Calculated properties

formula, symmetry, method, mean atomic volume [Å³/atom], experimental value
LaAgSb2, "P4/nmm, tetragonal", r²SCAN, 26.9, -
Cs3Rb2OBr3, P4/mmm, r2SCAN+rVV10, 40.5, -
RbYCl4, P2/c, r2SCAN0, 34.4, -
IBr, Cmcm, optB86b-vdW, 36.3, -
Na3ScO2(N3)2, "R-3m, rhombohedral", r2SCANh, 12.3, -
SrVN2, P4/nmm, r²SCAN, 13.8, -
KCaBiI6, "P312, trigonal", vdW-DF-cx, 45.1, -
PbIn6I10, "P-31c, trigonal", r2SCAN+rVV10, 37.4, -
VReF6, R3, r2SCAN+U, 13.4, -
β-iron tetraphosphide, "C2/c, monoclinic", PBE, 14.7, volume = 14.55 Å³/atom (diffraction)
Hf2Ni2Sn, "P3m1, trigonal", r²SCAN, 17.7, -
Ba3In2O5F2, "I4/mmm, tetragonal", r²SCAN, 16.7, -
Li2Mg(CO3)2, "C2/m, monoclinic", r2SCAN+rVV10, 9.8, -
BaGa2SnS6, "P1, triclinic", r2SCAN+rVV10, 24.1, -
Na2Li2CaP2, "R-3m, rhombohedral", r²SCAN, 19.5, -
LiNi(SO4)(OH), P-1, r2SCAN+U, 9.8, -